Computed values

* Ni₂CuI₆ (C2/m, no. 12): DFT-PBE (remark: not the ground state) magnetization M 0.38 μ_B/atom
* SnGe (F-43m), (110) surface, 6.5 Å film, hydrogen-capped: PBE+SOC valence band maximum below the vacuum level 4.59 eV
* marcasite-type FeSe₂ (Pnnm, no. 58): PW91 calculated direct gap E_g,dir 1.010 eV
* GeNiSi (F4̄3m, no. 216), (110) slab, 3.9 Å thin film: DFT (LDA) density of states within about 0.2 eV of the Fermi energy 0.411 states/eV per atom
* Li₂GeSe₃ (Cc, no. 9): DFT-PBE formation energy per atom -0.79 eV per atom
* Cd5S3Se2 (Cm), neutral Cd vacancy (site 1 of 5), 30-atom cell: PBEsol+D3(BJ) calculated largest spacing between adjacent energy levels near the Fermi level 0.819 eV, calculated E_gap (HOMO-LUMO) 0.000 eV
* PtPBr (P3m1, no. 156), free-standing 2D crystal, 1 monolayer: DFT (LDA) (remark: doubtful: it includes the strain energy of another functional's geometry) cleavage energy 0.17 J m⁻²
* Bi₂Sb₄Se₂Te₇ (P1, no. 1), neutral Sb monovacancy (VSb) (site 3 of 4), 30-atom supercell: PBEsol+D3(BJ) (remark: doubtful) cell spin magnetic moment 0.332 Bohr magnetons, largest local spin magnetic moment μ_spin 0.101 Bohr magnetons
* Sn2S3Se (P3m1), As substituting for S (site 2 of 3), under +1% of biaxial strain in the (0001) plane, 1 in 12: PBE+D3(BJ) unit-cell edge length a 3.746 Å, cell length c 11.29 Å, ⟨d_NN⟩ (dopant site, 3-fold coordination) 2.703 Å, relative change in volume per atom -3.068 %
* CsNC (Amm2, no. 38), (010) slab, 8.6 Å thin film: DFT-PBEsol conduction band minimum below the vacuum level 1.36 eV
* VTiP₄O₁₄ (P1, no. 1): DFT-PBE largest local spin magnetic moment μ_spin 0.787 Bohr magnetons, mixing energy relative to VP₂O₇ and TiP₂O₇ in the P21 structure 1.156 meV per atom
* PdTiSi₂ (Pmn2₁, no. 31), (100) slab, 3.9 Å thin film: MACE-MPA-0 (machine-learned potential) surface energy 1.25 J m⁻²
* ZrHf₃O₈ (P4̄2m, no. 111), neutral Zr monovacancy (VZr), 48-atom supercell: HSE06@PBE calculated largest spacing between adjacent energy levels near the Fermi level 5.792 eV, calculated E_gap (HOMO-LUMO) 5.792 eV
* C40 VSi₂, (0001) slab, 6.4 Å thin film: DFT-PBEsol work function 4.09 eV; vs measured: VSi2 (P6422): work function = 4.63 eV (photoemission in ultrahigh vacuum)
* cubic Laves phase Ni₂Ca: r²SCAN+rVV10 density of states within about 0.4 eV of the Fermi energy 0.750 states/eV per atom
* chalcopyrite CdGeP₂: DFT-PBEsol (remark: doubtful) one-third of the trace of the high-frequency dielectric tensor 12.87, orientationally averaged refractive index in the long-wavelength limit 3.588; vs measured: electronic permittivity = 9.85 (chalcopyrite), refractive index = 3.15 (chalcopyrite, at 10600 nm)